Calculated properties

formula  space group  case  measured  method  remark  result
Sr2RhCoSi2  P-4m2  +3.6% (001) biaxial strain  -  r²SCAN  -  lattice parameter a 4.128 Å; lattice constant c 8.685 Å; density ρ 4.412 g/cm³; mean nearest-neighbour distance 2.661 Å; smallest first-neighbour distance of strontium 3.266 Å; maximum first-shell Sr–neighbour separation r_max 3.325 Å
ZnAs2F12  P-1  at 4.5 GPa  -  r2SCAN+D3(BJ)  -  lattice parameter a 4.632 Å; unit-cell parameter b 5.085 Å; lattice constant c 7.998 Å; density ρ 4.604 g/cm³; mean nearest-neighbour distance 1.756 Å; smallest first-neighbour distance of fluorine 1.687 Å
Fe5Pt3  I-4m2  at 6 GPa  -  GGA-PBEsol  -  lattice parameter a 3.681 Å; lattice constant c 14.83 Å; density ρ 14.29 g/cm³; mean nearest-neighbour distance 2.564 Å; smallest first-neighbour distance of platinum 2.555 Å; maximum first-shell Pt–neighbour separation r_max 2.667 Å
Mn2SeTe  Pmmn  +1% biaxial strain in the (001) plane  -  r²SCAN  not the ground state  lattice parameter a 4.034 Å; unit-cell parameter b 5.764 Å; lattice constant c 7.982 Å; density ρ 5.663 g/cm³; mean nearest-neighbour distance 2.771 Å; smallest first-neighbour distance of manganese 2.719 Å
B19 VPt  -  at 2.5 GPa  VPt (Pmma): a = 4.413, b = 2.693, c = 4.767 Å (X-ray powder diffraction, on the paper's own axes)  r²SCAN  -  lattice parameter a 4.368 Å; unit-cell parameter b 2.676 Å; lattice constant c 4.764 Å; density ρ 14.67 g/cm³; mean nearest-neighbour distance 2.658 Å; smallest first-neighbour distance of vanadium 2.658 Å
W2Mo2S5Te3  P3m1  -  -  r2SCAN+D3(BJ)  -  lattice parameter a 3.297 Å; lattice constant c 25.97 Å; density ρ 7.490 g/cm³; mean nearest-neighbour distance 2.491 Å
SbNiF6  R-3  at 3 GPa  -  r²SCAN  -  lattice parameter a 4.934 Å; lattice constant c 14.12 Å; density ρ 4.928 g/cm³; mean nearest-neighbour distance 1.982 Å; smallest first-neighbour distance of nickel 1.976 Å; maximum first-shell Ni–neighbour separation r_max 1.976 Å
Sr4PbS5  I4/mmm  -  -  r²SCAN  -  lattice parameter a 4.265 Å; lattice constant c 30.19 Å; density ρ 4.341 g/cm³; mean nearest-neighbour distance 3.008 Å
C15 UAl2  -  -  a = 7.795 Å (face-centered cubic, X-ray diffraction), density = 8.14 g/cm³ (theoretical density)  GGA-PBEsol  -  lattice parameter a 7.614 Å; density ρ 8.789 g/cm³; mean nearest-neighbour distance 2.847 Å; smallest first-neighbour distance of aluminum 2.692 Å; maximum first-shell Al–neighbour separation r_max 2.692 Å
Ni2Al3  I4/mmm  -  Ni2Al3 (hexagonal, P-3m1): density = 4.76 g/cm³  r²SCAN  -  lattice parameter a 2.966 Å; lattice constant c 14.14 Å; density ρ 5.296 g/cm³; mean nearest-neighbour distance 2.457 Å; smallest first-neighbour distance of aluminum 2.435 Å; maximum first-shell Al–neighbour separation r_max 2.966 Å
Y3SiN  Pm-3m  -  -  r²SCAN  -  lattice parameter a 4.692 Å
scheelite-type CaMoO4  -  -  a = 5.226, c = 11.43 Å (scheelite, 298 K, X-ray diffraction), density = 4.256 g/cm³ (powellite, tetragonal, X-ray)  HSE  -  lattice parameter a 5.247 Å; lattice constant c 11.46 Å; density ρ 4.210 g/cm³; mean nearest-neighbour distance 1.881 Å
Pt3TiTeSe7  Cm  +1.6% (001) biaxial strain  -  r2SCAN+D3(BJ)  -  lattice parameter a 11.80 Å; unit-cell parameter b 7.508 Å; lattice constant c 8.375 Å; density ρ 7.867 g/cm³; mean nearest-neighbour distance 2.499 Å; smallest first-neighbour distance of tellurium 2.647 Å
WSi  P2_13  -  -  r²SCAN  -  lattice parameter a 4.863 Å; density ρ 12.24 g/cm³; mean nearest-neighbour distance 2.433 Å; smallest first-neighbour distance of silicon 2.433 Å; maximum first-shell Si–neighbour separation r_max 3.001 Å
CeOBiS2  P4/nmm  -  a = 4.019, c = 13.573 Å (single crystal, 293 K, single-crystal X-ray diffraction)  rev-vdW-DF2  -  lattice parameter a 3.995 Å; lattice constant c 13.47 Å; density ρ 6.633 g/cm³; mean nearest-neighbour distance 2.547 Å
MoPdNi2Ge2  P4mm  -  -  r²SCAN  -  lattice parameter a 3.609 Å; lattice constant c 6.246 Å; density ρ 9.493 g/cm³; mean nearest-neighbour distance 2.424 Å; smallest first-neighbour distance of germanium 2.376 Å; maximum first-shell Ge–neighbour separation r_max 2.632 Å